Computed values

Within r2SCAN, C38H22 [P21/c] (pressurized to 2 GPa) (remark: doubtful) is found to have an effective mass of electrons of 2.68 mₑ.
Na4Co3IrTe8 [R-3m] was studied in HSE06 (remark: doubtful: it includes the strain energy of another functional's geometry), where its formation energy from the elements equals -0.37 eV per atom.
Within HSE06+D3, C7H4Br2O [P21/m] (-1.5% biaxial strain in the (010) plane) is found to have a calculated smallest direct gap of 3.064 eV, an E_strain of 0.802 meV/atom and an average in-plane normal stress (+ tensile, − compressive) of -0.495 GPa.
C2H12N12O4 [C2/c] (pressurized to 2 GPa) was studied in HSE06+D3, where its average volume per atom equals 8.5 Å3/atom. Experiment gives C2H12N12O4 (C2/c) at ambient pressure a volume of 9.21 Å³/atom (173 K, diffraction).
Within MVS, Ga3BP4 [I-42m] is found to have a mh* (harmonic average over directions) of 0.279 mₑ.
As2 B1 Ga2 P1 [Imm2] was studied in HSE06, where its effective mass of electrons equals 0.31 mₑ.
Within PBEsol, Ag1 Al1 Cd2 Te4 [I-42m] is found to have a lattice parameter along the a axis of 6.389 Å, a c of 12.56 Å, a density ρ of 5.637 g/cm^3 and a mean NN distance of 2.694 Å.
Within AM05, Bi3 In3 Te8 Zr1 [R-3m] (remark: doubtful: the gap is so narrow that the bands may be crossed or inverted) is found to have a calculated smallest direct gap of 0.451 eV.
Mg1 Pb1 S3 Sn1 [P3m1] was studied in r2SCAN, where its formation energy from the elements equals -0.87 eV per atom.
F3 H1 Li4 [Pm-3m] (uniaxial strain ε = -0.75% along [111]) was studied in HLE17 (remark: doubtful: the differences between the cells may be largely numerical noise or rounding), where its mh* (harmonic average over directions) equals 2.911 mₑ.
Within r2SCAN, Fe3 Ni1 [Cmmm] is found to have a formation energy from the elements of -0.03 eV per atom.
N1 V2 Zr1 [P4/nmm] was studied in vdW-DF-cx, where its calculated E_gap equals 0.00 eV.
Co2 Ta1 [Fd-3m] (NSP calculation) was studied in PBEsol, where its lattice parameter along the a axis equals 6.636 Å, its density ρ equals 13.59 g/cm^3 and its mean NN distance equals 2.481 Å. In experiments on Co2 Ta1 (α, MgZn2 type, P63/mmc), the density is 12.73 g/cm³ (X-ray density, X-ray diffraction). In experiments on Co2 Ta1 (MgCu2 type (C15), Fd-3m), a = 6.732 Å.
Within LDA, Au1 C2 Fe4 Ge1 [P-6m2] is found to have a net spin moment of 0.48 μB/atom.
Within HSE06+D3, Cd1 Cl1 I1 [P2/m] is found to have an E − E(C2/m ordering) of 4.593 meV/atom.
Within r2SCAN, C2 Mo2 N3 Ti3 [R3m] (pressurized to 12 GPa) is found to have an electronic DOS in a window of about ±0.2 eV centered on the Fermi energy of 0.402 states/eV per atom.
Mn2 Nb5 Ta5 [Pmm2] (Pmm2 configuration, 41% heteroatomic pairs) was studied in MACE-MPA-0 (machine-learned potential), where its average volume per atom equals 17.0 Å3/atom.
Within PBEsol, Hg1 Mg2 S2 Se1 [P3m1] is found to have a formation energy from the elements of -0.96 eV per atom.
Within PBEsol, P1 W1 [P63/mmc] is found to have an average volume per atom of 17.4 Å3/atom. Experiment gives P1 W1 (Pnma) a volume of 14.39 Å³/atom (diffraction).
Within HSE06, Rh1 Tl8 U2 [P4/mmm] is found to have an electronic DOS in a window of about ±0.4 eV centered on the Fermi energy of 0.558 states/eV per atom, a spin polarization around the Fermi energy of 35.63 % and a maximum atom-resolved spin moment of 2.299 μB.
wurtzite-stannite Cu2CdGeS4 [Pmn21] (+1.6% uniaxial strain along [001]) was studied in r2SCAN, where its mh* (harmonic average over directions) equals 0.477 mₑ, its E_strain equals 1.683 meV/atom and its axial stress under uniaxial loading (tensile positive) equals 1.856 GPa.
Within r2SCAN, Bi2TeO6 [Aea2] is found to have an average volume per atom of 13.5 Å3/atom.
Within PBEsol, Ag1 Br3 Rb1 [I4/m] is found to have a lattice parameter along the a axis of 7.486 Å, a c of 10.68 Å, a density ρ of 4.804 g/cm^3, a mean NN distance of 2.812 Å, a d_min(Rb–first shell) of 3.696 Å and a longest Rb–X distance (X = first-shell neighbor) of 3.826 Å.
Within HSE06, LaKSeTe [R3m] (on the lattice of LaTlSeTe) is found to have a calculated smallest direct gap of 2.928 eV, a G_Hill of 18.36 GPa, a VRH Young's modulus of 45.98 GPa, an elastic stiffness constant C11 of 62.79 GPa, an elastic stiffness constant C12 of 19.01 GPa and an elastic stiffness constant C13 of 18.46 GPa.
A free-standing 2D crystal of Br2 Cd1 was studied in HSE06, where its electron affinity χ equals 3.71 eV.
Al5 As6 In2 P1 [R3m] was studied in r2SCAN, where its mh* (harmonic average over directions) equals 0.296 mₑ.
Within SevenNet-0 (machine-learned potential), Mn3Si [Pm-3n] (at 8 GPa) is found to have an average volume per atom of 10.7 Å3/atom. In the lab, Mn3Si (Fm-3m) at ambient pressure shows a volume of 11.67 Å³/atom (diffraction).
double perovskite Ba2FeMoO6 [Fm-3m] (-2.4% biaxial strain in the (110) plane) was studied in SOGGA, where its electronic DOS in a window of about ±0.2 eV centered on the Fermi energy equals 0.180 states/eV per atom, its spin polarization around the Fermi energy equals -99.80 % and its maximum atom-resolved spin moment equals 3.694 μB. When Ba2FeMoO6 (Fm-3m) is measured, the ordered moment is 4.1 μB (for Fe, give or take 0.1, at 10 K, by neutron diffraction, on a powder).
Within DD-RSH-CAM, Bi2 O9 Si3 [P63/m] (pressurized to 8 GPa) is found to have a calculated E_gap of 6.32 eV.
SnSi3C2Ge2 [P-4m2] was studied in mTASK, where its electronic DOS in a window of about ±0.2 eV centered on the Fermi energy equals 0.146 states/eV per atom.
Within PET-OMAD-S (machine-learned potential), H5 Na2 Sc1 [P4/mmm] is found to have an average volume per atom of 15.7 Å3/atom.
Rh3 W1 [Pm-3m] was studied in RPA@r2SCAN, where its formation energy from the elements equals -0.21 eV per atom.